Computed values

AlBiCl$_4$Se (space group No. 82) by r2SCAN+rVV10 => volume 28 Å³ per atom [observed: volume 28.73 Å³/atom (diffraction)]
Mn$_3$Fe intermetallic (space group No. 123), (102) face by r²SCAN => surface energy 2.1 J/m²
BeCu$_2$SiTe$_4$ (space group No. 121) by r²SCAN => volume 25 Å³ per atom
Al$_3$BC$_3$ (space group No. 194) by r²SCAN => formation energy -0.2 eV per atom